Computed values

RuBr₃, two-dimensional (2D) nanosheet by DFT (PBEsol) -> largest local spin magnetic moment μ_spin 0.677 Bohr magnetons
LiCoPO4 (Pnma), +3% uniaxial strain along [010] by DFT-LDA -> largest local spin magnetic moment μ_spin 2.562 Bohr magnetons; vs measured: LiCoPO4 (Pnma): ordered moment = 3.54 μB (for Co, at a low temperature, by neutron diffraction, on a single crystal)
ordered VS₀.₅Se₁.₅ (P3m1, no. 156) by hybrid DFT (HSE06) -> largest local spin magnetic moment μ_spin 1.131 Bohr magnetons
CoLa₂BaO₅ (P4/mbm, no. 127) by PBE+U -> largest local spin magnetic moment μ_spin 2.610 Bohr magnetons
WVN₂Se₂ (P4/mmm, no. 123), +1.5% biaxial strain in the (001) plane by r2SCAN+rVV10 -> largest local spin magnetic moment μ_spin 1.488 Bohr magnetons
EuCo9P4 (I4/mcm) by PBE+U -> largest local spin magnetic moment μ_spin 6.680 Bohr magnetons
FeKRbF₄ (P4/mmm, no. 123) by DFT (r2SCAN) -> largest local spin magnetic moment μ_spin 3.670 Bohr magnetons
Cd4MnS5 (R3m), -3% biaxial strain in the (0001) plane by WC -> largest local spin magnetic moment μ_spin 4.570 Bohr magnetons, total energy per atom referenced to zero strain 13.16 meV atom⁻¹, mean in-plane normal stress in the tension-positive convention -2.904 GPa
rhombohedral FeBiO₃ by DFT (PBE) -> largest local spin magnetic moment μ_spin 3.522 Bohr magnetons; vs measured: ordered moment = 3.8 μB (for Fe, approximate)
PbFe2TiO6 (R3) by DFT (PBEsol) -> largest local spin magnetic moment μ_spin 3.633 Bohr magnetons
FeGd₂BaSe₅ (I4/mcm, no. 140) by PBE+U -> largest local spin magnetic moment μ_spin 6.900 Bohr magnetons
Cr₂Ca₂O₅ (Pbam, no. 55), -1% biaxial strain in the (001) plane by DFT (r2SCAN) (remark: not the ground state) -> largest local spin magnetic moment μ_spin 2.283 Bohr magnetons, total energy per atom referenced to zero strain 1.561 meV atom⁻¹, mean in-plane normal stress in the tension-positive convention -2.210 GPa
ordered EuGa₀.₅Al₁.₅ (R3̄m, no. 166) by SCAN -> largest local spin magnetic moment μ_spin 6.634 Bohr magnetons
Ca₄MnS₅ (P6̄m2, no. 187) by DFT (PBE) -> largest local spin magnetic moment μ_spin 4.373 Bohr magnetons, hole conductivity effective mass (directional harmonic mean) 2.995 m₀
CrNaP₂S₇ (C2, no. 5), +2.4% biaxial strain in the (001) plane by PBE0 -> largest local spin magnetic moment μ_spin 3.022 Bohr magnetons
Rb3NiF5 (P4/mbm) by DFT (r2SCAN) -> largest local spin magnetic moment μ_spin 1.720 Bohr magnetons